TASK run on MoS3 (molybdenum trisulfide) [Imma] finished: power reflection coefficient at 589 nm = 39.99 %, RI at 589 nm = 1.810, extinction coefficient at 589 nm = 2.042, RI at 193 nm = 1.707, extinction coefficient at 193 nm = 1.407
PET-MAD-S 1.6 (machine-learned potential) run on ordered Sn0.4Ge0.6Se [Immm] finished: atomic volume = 24.4 A^3/atom
DFT-PBEsol run on LiIrF6 [R-3m] finished: calculated electronic band gap = 0.00 eV
DFT (LDA) run on MgSc2HfO6 [P-6m2] finished: calculated electronic band gap = 0.46 eV
r2SCAN+D3(BJ) run on Ca2HgO3 [Immm] (remark: doubtful) finished: direction-averaged hole mass mh (harmonic mean) = 1.067 m_e
r2SCAN+SOC run on NdSbSc [I4/mmm] (remark: doubtful: the cells may be in different spin or electronic states, so their differences needn't come from the stated change) finished: near-Fermi-level density of states (DOS, window half-width ≈ 0.2 eV) = 1.136 states/eV per atom
DFT (LDA) run on fcc Ar [Fm-3m], at 6 GPa finished: calculated electronic band gap = 9.17 eV; vs experiment: Ar (solid, Fm-3m) at ambient pressure: band gap = 14.16 eV (4.2 K, exciton absorption series limit)
DFT-PBEsol run on CrNi3Pt4 [I4/mmm], uniaxially strained by -3.6% along [001], zero transverse strain finished: magnetic moment per atom = 0.40 μB/atom
DFT-PBEsol run on Cu2NbSn4Zr [Cmm2], Cmm2 ordering finished: near-Fermi-level density of states (DOS, window half-width ≈ 0.4 eV) = 0.335 states/eV per atom, highest zone-center phonon frequency of the computed cell = 224.4 cm-1, energy relative to the ordered P4mm structure = -0.381 meV atom⁻¹
vdW-DF run on CuLiO4S [I-4] (remark: without LO-TO splitting) finished: ω_max(Γ) = 957 cm-1
PBEsol+DMFT run on Cu3O5Sr2 [Cmmm] finished: calculated electronic band gap = 0.00 eV
EAM (force field) run on Co3Mo3Pt2 [Pmm2] finished: atomic volume = 14.4 A^3/atom
DFT-HSE06 run on ordered Cs0.25Rb0.75GdSe2 [R-3m] finished: calculated electronic band gap = 2.49 eV
DFT-r2SCAN run on BaCa2Ga4 [Immm] finished: ΔHf = -0.50 eV/atom
DFT-r2SCAN run on AcInOS2 [P4/nmm] finished: direction-averaged hole mass mh (harmonic mean) = 0.711 m_e
DFT-PBEsol run on Pb3Hg2Sn3S8 [Cm] finished: atomic volume = 23.6 A^3/atom
DFT-PBEsol run on As3Sc2Ti [I4/mmm] finished: atomic volume = 18.7 A^3/atom
PET-OMat-S (machine-learned potential) run on 6H-ZnS [P63mc] finished: atomic volume = 20.2 A^3/atom; vs experiment: ZnS (4-layer polytype, P63mc): volume = 19.81 Å³/atom (diffraction)
SOGGA run on KrF3 [P21/c], at 1.5 GPa finished: calculated minimum direct energy gap = 2.615 eV
TM run on BaSrLuFeO6 [F-43m] finished: magnetic moment per atom = 0.30 μB/atom
DFT-PBEsol run on L12 TaRh3 [Pm-3m] finished: atomic volume = 14.2 A^3/atom; vs experiment: volume = 14.38 Å³/atom (diffraction)
DFT-PBEsol run on Sn2Cd2SeTe3 [Cmmm] finished: atomic volume = 27.7 A^3/atom
PET-OMat-S (machine-learned potential) run on Ba2Pt6Si [C2/m] finished: B0 = 107 GPa
DFT-HSE06 run on CuLu5S2Se6 [R3m] finished: calculated minimum direct energy gap = 2.220 eV
mBEEF run on CaO3Sb [R-3], under +4.5% shear between [11-20] and [0001] finished: optical transition energy (median) = 6.188 eV, E_strained − E_unstrained = 4.500 meV atom⁻¹, stress in shear = 2.316 GPa
DFT-r2SCAN run on C4CrTa4 [I4/m] (remark: doubtful: a missing or small moment may come from starting with too little spin, or none) finished: ΔHf = -0.56 eV/atom
DFT-r2SCAN run on GaPtV [P63/mmc] (remark: not the ground state; doubtful) finished: atomic volume = 14.3 A^3/atom
DFT-r2SCAN run on CoCuS4Sn [Imma] finished: ΔHf = -0.52 eV/atom
DFT-r2SCAN run on trigonal barium disilicide, -1.5% biaxial strain parallel to (11-20) finished: lattice strain Δd/d0 of the (11-20) planes = 0.777 %
DFT-PBEsol run on Co3Rh [P-6m2], at the lattice parameters of FeCo3 finished: near-Fermi-level density of states (DOS, window half-width ≈ 0.2 eV) = 1.189 states/eV per atom, Fermi-surface average of vF = 2.852 10⁵ m/s, degree of spin polarisation around EF = -4.34 %, maximum local spin moment = 1.633 μ_B
DFT-HSE06 run on BaMgF4 (barium magnesium fluoride) [Cmcm], [010] axis strained uniaxially by +3% finished: calculated minimum direct energy gap = 9.099 eV, E_strained − E_unstrained = 2.098 meV atom⁻¹, uniaxial stress (tension positive) = 1.817 GPa; vs experiment: unstrained BaMgF4 (Cmc21): optical gap = 9.5 eV (absorption onset from transmission and excitation spectra)
DFT-r2SCAN run on Cr4N [Pm-3m] finished: Poisson's ratio νH in the Hill approximation = 0.355, polycrystalline longitudinal sound velocity = 7.820 km s⁻¹, isotropic aggregate VS = 3.705 km s⁻¹, elastic Debye temperature θD = 565.1 K